First-principles data

A (0001)-oriented surface of trigonal Pt2Ga3 (P-3m1) (d_slab = 10.4 Å) was studied in GGA-PBE, where its calculated band gap equals 0.0 eV.
Within r²SCAN, a (11-20)-oriented surface of trigonal ordered InP0.5Sb0.5 (P3m1) (d_slab = 6.7 Å) is found to have an electron affinity of 4.3 eV.
A free-standing 2D crystal of Bi2Te3-type indium(III) telluride (R-3m) (2 monolayers) was studied in LDA, where its work function equals 5.4 eV.
As measured, Cs2O (R-3m) has a volume of 33.10 Å³/atom (diffraction). Within AM05, rhombohedral Cs2O (cesium oxide) (R-3m) is found to have a volume of 37 Å³ per atom.
A substitutional Sn impurity at the Al site in tetragonal AlPO4 (aluminum phosphate) (I-4) (sublattice concentration 1/5) was studied in GGA-PBEsol, where its lattice constant a equals 5.102 Å, its lattice constant c equals 7.473 Å, its mean distance from the doped site to its 4 nearest neighbours equals 2.094 Å and its change in volume per atom equals 2.766 %.
In the lab, bulk PbSe (rocksalt, Fm-3m) shows a smallest direct gap of 0.29 eV (300 K). Within HSE06@PBE, a free-standing 2D crystal of orthorhombic PbSe (lead selenide) (Cmcm) (1 layer thick) (remark: doubtful: the k-points may have missed a band edge, or a crossing of bands) is found to have a calculated smallest direct gap of 1.829 eV.
In the lab, Zn0.8Cd0.2S (alloy, F-43m) shows a band gap of 3.25 eV (film, 190 nm, optical absorption). Within GGA-PBEsol, tetragonal ordered Zn0.8Cd0.2S (I-4m2) is found to have a calculated widest gap near the Fermi level of 1.725 eV and a calculated gap between filled and empty levels of 1.725 eV.
When MoSi2 (I4/mmm) is measured, a = 3.202 Å and the density is 6.24 g/cm³ (C11, tetragonal, X-ray). alpha-molybdenum disilicide (I4/mmm) was studied in GGA-PBE, where its lattice constant a equals 3.215 Å, its lattice constant c equals 7.870 Å, its density equals 6.209 g/cm³, its mean distance to the nearest neighbour equals 2.603 Å and its shortest distance between two atoms equals 2.596 Å.
A neutral Al monovacancy (site 1 of 2) in trigonal Al2BAs3 (P3m1) (24-atom simulation cell, with respect to the elemental phases) was studied in revPBE (remark: doubtful: it includes the strain energy of another functional's geometry), where its formation energy equals 2.2 eV.
A (11-20)-oriented surface of rhombohedral NaBiF4 (sodium bismuth fluoride) (R-3m) (d_slab = 6.2 Å) was studied in GGA-PBEsol, where its ionization potential equals 6.5 eV.
Within r²SCAN, tetragonal K4Na2MnCl8 (I4/mmm) is found to have a net magnetic moment of 0.3 μB per atom.
A substitutional Al impurity at the Ga site (site 3 of 4) in rhombohedral Ga6P5As (R3) (sublattice concentration 1/12) was studied in GGA-PBEsol (remark: doubtful: it includes the strain energy of another functional's geometry), where its substitution energy equals -0.4 eV.
A (101)-oriented surface of tetragonal Ce2O2Te (cerium oxytelluride) (I4/mmm) (d_slab = 3.9 Å) was studied in GGA-PBE, where its work function equals 1.8 eV.
Within LDA, In substituting for W in TaWSe4 (P-6m2) (1 in 4) is found to have a density of states within about 0.4 eV of the Fermi level of 0.629 states/eV per atom.
A neutral Re vacancy in hexagonal close-packed rhenium (supercell size: 36 atoms) was studied in GGA-PBE, where its mean outward shift of the defect site's first shell of neighbours equals -0.023 Å and its largest shift of a host atom equals 0.038 Å.
WC-type vanadium nitride was studied in RPBE (remark: doubtful), where its density of states within about 0.2 eV of the Fermi level equals 0.153 states/eV per atom.
In experiments on MgCl2 (R-3m), the formation enthalpy is -641.7 kJ/mol (298 K, reviewed thermochemical data). Within SevenNet-l3i5 (machine-learned potential), MgCl2 (Pna21) is found to have a formation energy of -1.8 eV per atom.
A sheet of CdHgCl4 (C2/m) (1 layer) was studied in HSEsol, where its calculated smallest direct gap equals 3.955 eV.
When WSi2 (I4/mmm) is measured, a = 3.212, c = 7.835 Å (MoSi2 type). Within LDA, C11b tungsten disilicide is found to have a lattice constant a of 3.193 Å and a lattice constant c of 7.793 Å.
Within HSE06@PBE, monoclinic LiAuI4 (P21/c) is found to have a calculated band gap of 0.9 eV.
Within HSE, a (11-20)-oriented surface of rhombohedral ordered InAs0.4Sb0.6 (R3m) (d_slab = 4.5 Å) is found to have an ionization potential of 5.3 eV.
Within GGA-PBEsol, a neutral B interstitial in B2 CoFe (32-atom cell, Co-rich growth conditions) is found to have a formation energy of 1.1 eV.
I substituting for Te in a sheet of Sb2Se2Te (under +1.5% of biaxial strain in its plane, 1 in 7) was studied in GGA-PBE, where its calculated widest gap near the Fermi level equals 0.606 eV and its calculated gap between filled and empty levels equals 0.000 eV.
Cl substituting for Te in Ga4TeSe2S (P2/m) (25% Cl) was studied in PBE+D3(BJ) (remark: doubtful), where its net spin moment of the cell equals 0.333 μB and its largest spin moment on one atom equals 0.022 μB.